First-principles data

formula & space group & case & method & remark & electron affinity [eV] & experimental value \\
\hline
tetragonal gallium niobate (GaNbO$_4$) & I$\bar{4}$m2 & (100) facet, 5.7 Å thin film & PBEsol & - & 4.6 & - \\
orthorhombic ordered GaP$_{0.4}$As$_{0.6}$ & Imm2 & (100) facet, 5.9 Å thin film & LDA & - & 5.0 & - \\
rhombohedral ordered AlP$_{0.8}$As$_{0.2}$ & R3m & (11$\bar{2}$0) facet, 3.9 Å thin film & PBE & - & 3.7 & - \\
hexagonal potassium molybdenum telluride (KMo$_3$Te$_3$) & P6$_3$/m & (0001) facet, 4.6 Å thin film & PBE & - & 4.2 & - \\
rhombohedral lanthanum triiodide (LaI$_3$) & R$\bar{3}$ & 2D slab, 2 ML & vdW-DF-cx & - & 3.8 & - \\
ordered GaTe$_{0.25}$Se$_{0.25}$S$_{0.5}$ & - & 2D slab & RPBE & doubtful & 3.6 & - \\
orthorhombic tridymite (silicon dioxide) & C222$_1$ & (110) facet, 13.0 Å thin film & PBEsol & - & 4.7 & SiO2 (amorphous): electron affinity = 0.9 eV (300 K, approximate) \\
orthorhombic Al$_3$As$_2$Sb & Imm2 & (010) facet, 18.6 Å thin film & HSEsol & - & 4.2 & - \\
monoclinic ordered Mg$_{0.25}$Zn$_{0.75}$O & Cm & (010) facet, 8.1 Å thin film & LDA & - & 4.3 & - \\
HfZrO4 & I-4m2 & (100) surface, 6.0 Å film & PBE & - & 2.8 & - \\
trigonal ordered InAs$_{0.5}$P$_{0.5}$ & P3m1 & (11$\bar{2}$0) facet, 8.4 Å thin film & LDA & - & 4.1 & - \\
zinc blende gallium(III) nitride & F$\bar{4}$3m & (110) facet, 4.8 Å thin film & r2SCAN & - & 4.3 & GaN (P63mc): electron affinity = 4.06 eV (approximate) \\
monoclinic ordered SnS$_{0.5}$Se$_{1.5}$ & Pc & 2D slab, 2 ML & HSE06@PBE & doubtful & 5.0 & - \\
Pb4SSe2Te & - & sheet & HSE06@PBE & doubtful & 3.1 & - \\
α-tin(II) selenide & - & 2D slab, 4 ML & HSE06@PBE & - & 3.5 & SnSe (orthorhombic (GeS-type, Pnma)): electron affinity = 4.03 eV ((100) face, photoemission plus optical absorption) \\
MoSSe & - & 2D slab & r2SCAN & doubtful & 3.8 & - \\
ZnGa2S4 & I-42m & (101) surface, 18.6 Å film & PBEsol & - & 4.4 & - \\
orthorhombic ordered In$_{0.5}$Ga$_{0.5}$N & Pmc2$_1$ & (010) facet, 11.7 Å thin film & PBEsol & - & 4.6 & - \\
tetragonal indium aluminum antimonide (In$_2$AlSb$_3$) & I$\bar{4}$m2 & (100) facet, 4.5 Å thin film & PBEsol & - & 3.8 & - \\
GaS & - & sheet & r2SCAN & - & 3.7 & - \\
chalcopyrite AgGaS2 & I-42d & (110) surface, 10.0 Å film & r2SCAN & - & 4.1 & - \\
wurtzite gallium(III) arsenide & - & (10$\bar{1}$0) facet, 6.9 Å thin film & r2SCAN & - & 3.8 & GaAs (F-43m): electron affinity = 4.07 eV (p-type) \\
rhombohedral aluminium oxide (Al$_2$O$_3$) & R3m & (11$\bar{2}$0) facet, 9.1 Å thin film & PBE & - & 3.4 & Al2O3 (phase not stated): electron affinity = 1.35 eV \\
α-GeTe & R3m & (11-20) surface, 10.4 Å film & BLYP & - & 3.9 & GeTe (R3m): electron affinity = 4.2 eV (2e+20 carriers per cm³, from Al-Al2O3-GeTe junction, tunnelling) \\
lead dibromide (PbBr$_2$) & - & 2D slab & PBEsol & - & 4.3 & - \\
InGaPSb & R3m & (11-20) surface, 8.5 Å film & PBE+D3 & - & 3.9 & - \\
1T-tin(IV) selenide & - & 2D slab, 4 ML & RPBE+D3 & - & 5.1 & SnSe2 (P-3m1): electron affinity = 5.18 eV (n-type) \\
monoclinic aluminium tantalate (AlTaO$_4$) & C2/m & (100) facet, 5.8 Å thin film & LDA & - & 3.7 & - \\
monoclinic H$_4$SnN$_2$F$_2$ & C2/m & 2D slab, 2 ML & vdW-DF-C09 & - & 2.5 & - \\
orthorhombic mercuric sulfate (HgSO$_4$) & Pmn2$_1$ & 2D slab, 1L nanosheet & LDA & - & 5.6 & - \\
3R-molybdenum(IV) sulfide & R3m & 2D slab, 2 ML & rev-vdW-DF2 & doubtful & 4.4 & MoS2 (P63/mmc): electron affinity = 4 eV \\
ordered AlSe$_{0.5}$S$_{0.5}$ & - & 2D slab & PBEsol & doubtful & 3.6 & - \\